Computed values

At the HISS level, Au5Ni (P4/mmm) shows a computed band gap of 0.00 eV.
At the hybrid DFT (HSE06) level, cubic SnNi4Ag (F-43m) shows a computed band gap of 0.00 eV.
According to GLLB-SC, monoclinic Bi2BaO4 (C2/m) has a computed band gap of 3.69 eV.
According to evGW@r²SCAN, tetragonal ordered GaP0.2As0.8 (I-4m2) has a computed band gap of 1.84 eV. Measurements on GaP0.2As0.8 (alloy, F-43m) find a band gap of 1.62 eV (300 K).
According to HSE06+D3, rhombohedral MgCaPCl (R-3m) has a computed band gap of 2.87 eV.
At the hybrid DFT (HSE06) level, double perovskite Cs2NaYI6 (Fm-3m) shows a computed band gap of 4.23 eV. In the lab, Cs2NaYI6 (P21/c) shows an optical gap of 3.65 eV (powder, diffuse reflectance).
According to hybrid DFT (HSE06), orthorhombic ordered Cd0.4Hg0.4Zn0.2Te (Imm2) has a computed band gap of 0.85 eV.
According to hybrid DFT (HSE06), Tl3AsSe3 (R3m) (at 1 GPa) has a computed band gap of 1.12 eV. Experiment gives Tl3AsSe3 (R3m) at ambient pressure a band gap of 1.3 eV.
At the hybrid DFT (HSE06) level, AgGaTeS (I212121) shows a computed band gap of 1.55 eV.
According to RS-DDH, tetragonal HfBaN2 (P4/nmm) has a computed band gap of 2.40 eV. In experiments on it, the band gap is 2.17 eV (polycrystal, optical absorption edge).
At the DFT (PBEsol) level, tetragonal Hf3Ba4O10 (I4/mmm) shows a computed band gap of 3.58 eV.
According to EV93, trigonal LaKGeF6 (P3) has a computed band gap of 4.27 eV.
At the OFR2 level, Cs2NaZnF6 (Fm-3m) (at 16 GPa) shows a computed band gap of 0.00 eV.
At the hybrid DFT (HSE06) level, Sn4PbGeSi2 (Cm) (+3% biaxial strain in the (001) plane) shows a computed band gap of 0.00 eV.
At the DFT (r2SCAN) level, Sc2S2Se (Immm) (+2% uniaxial strain along [001]) shows a computed band gap of 1.58 eV.
According to DFT (r2SCAN), orthorhombic magnesium molybdate (MgMoO4) (Cmcm) has a computed band gap of 4.28 eV. Measurements on MgMoO4 (C2/m) find an optical gap of 4.97 eV (the energy at which the edge's Urbach tails converge, from 100 to 500 K, by optical absorption, on a single crystal).
According to hybrid DFT (HSE06), orthorhombic CuY2Ge (Amm2) has a computed band gap of 0.00 eV.
At the hybrid DFT (HSE06) level, monoclinic SnHgCu2SeTe3 (Cm) (remark: doubtful) shows a computed band gap of 0.36 eV.
According to PBEsol+DMFT, V3Ru (Fm-3m) has a computed band gap of 0.00 eV.
According to hybrid DFT (HSE06), monoclinic InZnCsBr4Cl2 (C2) has a computed band gap of 4.23 eV.
According to DFT (r2SCAN), V2AgPd5 (I4/mmm) (on the lattice of V2NiPd5) has a computed band gap of 0.00 eV.
According to hybrid DFT (HSE06), cubic ordered In0.25Ga0.75As (P-43m) has a computed band gap of 0.92 eV. Measurements on In0.25Ga0.75As (alloy, F-43m) find a band gap of 1.18 eV (film, strained on GaAs, optical measurement).
At the hybrid DFT (HSE06) level, monoclinic BiYLi2Te4 (P2/m) shows a computed band gap of 1.79 eV.
According to r²SCANh, orthorhombic SiSSe (Cmmm) (pressure: 8 GPa) has a computed band gap of 2.09 eV.